First-principles data

[MACE-MPA-0 (machine-learned potential)] ScMnNi4 [F-43m, No. 216]: mean atomic volume = 13.0 Å³ per atom
[MS-PBEl] Sc3Ir2Ag [P4/mmm]: mean atomic volume = 17.8 Å³ per atom
[hybrid DFT (HSE06)] CdI3 [C2, No. 5] (remark: doubtful: it relaxed to a cell whose proportions differ from the given one's by over 8%): mean atomic volume = 51.7 Å³ per atom
[MACE-MPA-0 (machine-learned potential)] Mg3Nb2O8 [C2/m, No. 12], -1.5% [001] uniaxial strain: mean atomic volume = 12.3 Å³ per atom
[hybrid DFT (HSE06)] MgRuIrGa [F-43m]: mean atomic volume = 14.0 Å³ per atom
[DFT (r2SCAN)] LiBeAs [P63/mmc]: mean atomic volume = 15.5 Å³ per atom [experiment: LiBeAs (P4/nmm): volume 14.57 Å³/atom (diffraction)]
[DFT (r2SCAN)] K2Li2ZrSe4 [C2/m, No. 12]: mean atomic volume = 24.5 Å³ per atom
[GFN1-xTB (tight binding)] ordered Ge0.25Sn0.625Si0.125 [Cmm2, No. 35] (remark: doubtful: it relaxed to a cell whose proportions differ from the given one's by over 8%): mean atomic volume = 30.3 Å³ per atom
[PBEsol+D3(BJ)] antifluorite disodium oxide: mean atomic volume = 13.5 Å³ per atom [experiment: volume 14.25 Å³/atom (diffraction)]
[DFT-PBEsol] zincblende magnesium selenide [F-43m, No. 216], biaxially strained by +1.2% in the (001) plane: mean atomic volume = 26.3 Å³ per atom
[PBEsol+D3(BJ)] In3Al4P7 [R3m]: mean atomic volume = 22.2 Å³ per atom
[PET-OMAD-S (machine-learned potential)] Ca6S5Se [C2/m, No. 12], 4 GPa: mean atomic volume = 21.4 Å³ per atom
[DFT (r2SCAN)] PdAg3 [Pm-3m, No. 221]: mean atomic volume = 16.6 Å³ per atom
[BEEF-vdW] TaNb2Au6 [R-3m, No. 166]: mean atomic volume = 17.8 Å³ per atom
[r²SCAN+SOC] KAgRbIrH6 [F-43m, No. 216]: mean atomic volume = 13.7 Å³ per atom
[hybrid DFT (HSE06)] SbAlF6 [R-3, No. 148]: mean atomic volume = 15.1 Å³ per atom
[hybrid DFT (HSE06)] VNi5 [P4/mmm, No. 123] (remark: doubtful): mean atomic volume = 11.2 Å³ per atom
[DFT (r2SCAN)] VZn3 [Pm-3m, No. 221]: mean atomic volume = 13.5 Å³ per atom [experiment: volume 14.24 Å³/atom (diffraction)]
[DFT (r2SCAN)] ordered HgS0.2Se0.4Te0.4 [R3m, No. 160]: mean atomic volume = 31.1 Å³ per atom
[r²SCAN+rVV10] ZrHfGeS6 [P3m1]: mean atomic volume = 21.6 Å³ per atom
[DFT-PBEsol] CdS (cadmium(II) sulfide) [P3121, No. 152] (remark: doubtful: the cell's symmetry or starting geometry may have kept it from a lower structure): mean atomic volume = 21.9 Å³ per atom [experiment: CdS (F-43m): volume 24.81 Å³/atom (diffraction)]
[DFT-PBEsol] ordered Ge0.25Si0.75 [Cc, No. 9]: mean atomic volume = 18.6 Å³ per atom
[DFT (r2SCAN)] NbVW [P-3m1]: mean atomic volume = 15.7 Å³ per atom
[rSCAN] RbAgMgCl4 [I4mm, No. 107]: mean atomic volume = 26.5 Å³ per atom